Computed values

HSE06@PBE predicts that Sn2Pt2S7Se (P3m1) (-2.25% biaxial strain in the (0001) plane, other dimensions held) (remark: doubtful: the step to a band edge, which was taken from another method's bands, may not hold here) has a calculated band-gap energy of 1.22 eV.
HSE06@PBE predicts that a 2D sheet of WMoS2Te2 has a calculated band-gap energy of 1.66 eV.
LAK predicts that LaNi2Ge2 (I4/mmm) has a calculated band-gap energy of 0.00 eV. Experimentally, LaNi2Ge2 (I4/mmm) has a band gap of 0 eV (a metal, no gap).
PBE gives HfSiC2 (P3m1) a calculated band-gap energy of 1.10 eV.
HSE06 gives HfZr2TiO8 (Cmmm) a calculated band-gap energy of 4.11 eV.
PBEsol gives GeSi3O8 (P-4m2) a calculated band-gap energy of 4.78 eV.
r2SCAN gives α-cristobalite silicon dioxide a calculated band-gap energy of 6.36 eV. In the lab, SiO2 (phase not stated) shows a band gap of 9.0 eV (indirect).
PBEsol predicts that Fe2MnPt3Ni2 (Cmmm) has a calculated band-gap energy of 0.00 eV.
BLYP+D3 gives K2Au2I3Cl3 (Fmm2) a calculated band-gap energy of 0.31 eV.
PBE gives orthorhombic SrSnO3 (Pnma) (-1% uniaxial strain along [010]) a calculated band-gap energy of 1.80 eV. In the lab, SrSnO3 (Pnma) shows an optical gap of 3.88 eV (298 K, direct allowed transition, undoped, UV-visible absorption).
GFN1-xTB (tight binding) gives MgTi4O8 (R-3m) (-0.8% biaxial strain in the (0001) plane) a calculated band-gap energy of 0.00 eV.
r2SCAN gives LiCuI2 (Pmn21) a calculated band-gap energy of 2.52 eV.
AM05 predicts that CaAgP (P-62m) (+0.5% uniaxial strain along [0001]) has a calculated band-gap energy of 0.00 eV.
PBEsol gives InGaAl2O6 (R3) (-3.6% biaxial strain in the (10-10) plane) a calculated band-gap energy of 3.42 eV.
HSE06 predicts that Cu2PbO2 (C2/c) (-0.75% biaxial strain in the (010) plane) has a calculated band-gap energy of 1.64 eV. As measured, unstrained Cu2PbO2 (C2/c) has a band gap of 1.7 eV (powder, optical measurement).
GW (G0W0 from LDA) predicts that Sr3SiSe (P3m1) has a calculated band-gap energy of 0.92 eV.